Simulation summary

We ran DFT (r2SCAN) on the (110) surface plane of chalcopyrite CdGeAs$_2$ (No. 122) (slab thickness = 12.6 Å) and found that its calculated E$_g$ is 0.86 eV. When bulk CdGeAs2 (I-42d) is measured, the band gap is 0.57 eV.
We ran DFT-PBEsol on the (001) surface of Sc2AlN3 (Immm) (18.3 Å film) and found that its valence band maximum below the vacuum level is 3.36 eV.
We ran DFT-PBE on a sheet of WSeTe (remark: doubtful) and found that its valence band maximum below the vacuum level is 5.31 eV.
We ran DFT-PBEsol on the (101) surface plane of tetragonal BaFe$_2$As$_2$ (No. 139) (slab thickness = 3.8 Å) (remark: doubtful) and found that its work function φ is 4.28 eV. When BaFe2As2 (122-type iron arsenide, I4/mmm) is measured, the work function is 1.8 eV ((001) face, photoemission spectroscopy).
When a neutral copper-site vacancy (site 2 of 2) in Cu$_6$GaSn (No. 187) (24-atom cell, μ$_i$ = μ$_i$(pure element)) is calculated with vdW-DF-cx (remark: doubtful: it includes the strain energy of another functional's geometry), the E$_{form}$ is 0.74 eV.
We ran PBE+D3(BJ) on ZrSSe (No. 186) and found that its formation energy from the elements is -1.36 eV atom⁻¹.
We ran optB88-vdW on Na$_2$AuSb (No. 63) and found that its average volume per atom is 25.8 Å³/atom. Measurements on it find a volume of 25.62 Å³/atom (diffraction).
We ran DFT-PBEsol on the (010) surface plane of NiCu$_5$ (No. 12) (slab thickness = 3.8 Å) and found that its work function φ is 4.71 eV.
When Hf3TiSi2C6 (P31m) is calculated with AM05, the directionally averaged hole effective mass (harmonic mean) is 0.596 m₀.
When a 2D sheet of WSTe (No. 164) (5-layer slab) is calculated with HSE06@PBE (remark: doubtful), the valence band maximum below the vacuum level is 5.16 eV.
We ran PET-OMAD-S (machine-learned potential) on the (001) surface of Ta2NbGe6 (C222) (20.3 Å film) and found that its specific surface energy is 1.75 J m⁻².
We ran DFT-PBE on HfVS4 (C2/m) and found that its magnetic moment per atom is 0.17 Bohr magnetons per atom.
When ZrGe$_2$Si$_3$O$_{12}$ (No. 1) is calculated with DFT-PBEsol (remark: doubtful: the cell and its end members may not have kept one structure), the ΔH$_{mix}$ relative to GeSiO$_4$ (P2) and ZrSiO$_4$ (P2) is 2.949 meV atom⁻¹.
We ran DFT (r2SCAN) on the (11-20) surface of HfZrNbN3 (P3m1) (8.0 Å film) (remark: doubtful: it includes the strain energy of another functional's geometry) and found that its specific surface energy is 2.64 J m⁻².
We ran SevenNet-0 (machine-learned potential) on the (100) surface of ZrO2 (P42/nmc) (9.0 Å film) and found that its specific surface energy is 1.24 J m⁻². In experiments on ZrO2 (tetragonal, P42/nmc), the mean surface energy is 0.9 J/m² (nanostructure, surface enthalpy, nanocrystalline samples, area from XRD crystallite size, oxide melt solution calorimetry).
We ran HSE06@PBE on a 2D sheet of Janus SnSSe (No. 156) (4-layer slab) (remark: doubtful) and found that its valence band maximum below the vacuum level is 5.91 eV.
We ran MACE-MPA-0 (machine-learned potential) on Mg$_3$Si$_2$GeN$_3$P$_3$ (No. 157) and found that its K$_0$ is 98 GPa.
When a 2D sheet of AgCdSb$_3$ (No. 107) (2-layer slab) is calculated with DFT (LDA), the DOS near E$_F$ (about ±0.2 eV) is 0.433 states/eV per atom.
We ran DFT (r2SCAN) on the (110) surface plane of CdO (No. 216) (slab thickness = 9.0 Å) and found that its valence band maximum below the vacuum level is 5.79 eV.
We ran DFT-PBEsol on a magnesium-on-indium substitution (next to 3 As and 1 Sb) in In$_2$AlAs$_2$Sb (No. 156) (with 12.5% magnesium and -1.6% equibiaxial strain parallel to (0001) in the ordered crystal's frame) and found that its a is 4.240 angstrom, its c-axis length is 10.73 angstrom, its mean dopant-site bond length (CN = 4) is 2.612 angstrom and its relative variation of the volume per atom is 0.317 %.
When a neutral oxygen interstitial in Ca$_6$N$_2$SbAs (No. 225) (30-atom host supercell) is calculated with DFT-PBE, the displacement d$_{max}$ of the most displaced host atom is 0.397 angstrom.
When a sheet of Ga4Te2SeS (Cm) (1 layer) is calculated with HSE06@PBE, the calculated direct gap E$_g$,dir is 2.223 eV.
When the (010) surface plane of TlTaS$_3$ (No. 62) (slab thickness = 5.3 Å) is calculated with DFT-PBE, the average nearest-neighbor distance is 2.392 angstrom, the slab thickness between the outermost nuclei is 6.697 angstrom and the minimum atomic pair distance r$_{min}$ is 2.193 angstrom.
We ran WC on HfTiNi2Sn2 (Pmn21) (remark: doubtful: it includes the strain energy of another functional's geometry) and found that its formation energy from the elements is -0.57 eV atom⁻¹.
We ran PET-MAD-S 1.6 (machine-learned potential) on Zn$_6$SeS$_2$Te$_3$ (No. 157) and found that its G$_{VRH}$ is 26.78 GPa, its aggregate Young's modulus Y (VRH) is 69.35 GPa, its ω$_{max}$(Γ) of the simulation cell is 296.0 cm^-1 and its ΔH$_{mix}$ relative to Zn$_2$SeTe (P3m1) and Zn$_2$STe (P3m1) is -0.986 meV atom⁻¹.
We ran PBEsol+D3 on the (11-20) surface of InAlN2 (P3m1) (4.9 Å film) (remark: doubtful: it includes the strain energy of another functional's geometry) and found that its specific surface energy is 1.99 J m⁻².
When ordered Cd$_{0.2}$Zn$_{0.8}$Se (No. 119) is calculated with DFT-PBEsol, the formation energy from the elements is -0.63 eV atom⁻¹.
We ran PBE+D3(BJ) on a 2D sheet of 3R-NbS$_2$ (3-layer slab) and found that its average nearest-neighbor distance is 2.466 angstrom, its thickness between the outermost atoms is 14.99 angstrom and its average interlayer distance d is 5.926 angstrom.
We ran rSCAN on ordered In$_{0.75}$Al$_{0.25}$N (No. 156) and found that its calculated largest energy gap near the Fermi level is 0.596 eV and its calculated highest occupied to lowest unoccupied eigenvalue gap is 0.596 eV.
We ran DFT-PBEsol on a film with its surfaces parallel to the (11-20) planes of ordered Cd$_{0.5}$Zn$_{0.5}$O (thickness ≈ 8 Å, indices referred to the ordered cell, Hg substituted for the outermost Cd) and found that its average nearest-neighbor distance is 1.973 angstrom, its thickness between the outermost atoms is 7.136 angstrom and its nearest-neighbor distance between a substituted site and the rest of the film is 2.031 angstrom.
When ordered HgS$_{0.2}$Te$_{0.8}$ (No. 44) is calculated with PET-OMAD-S (machine-learned potential), the average volume per atom is 32.5 Å³/atom.
We ran DFT-PBE on the (001) surface of Co2GeSi (P21) (4.6 Å film) and found that its calculated E$_g$ is 0.00 eV.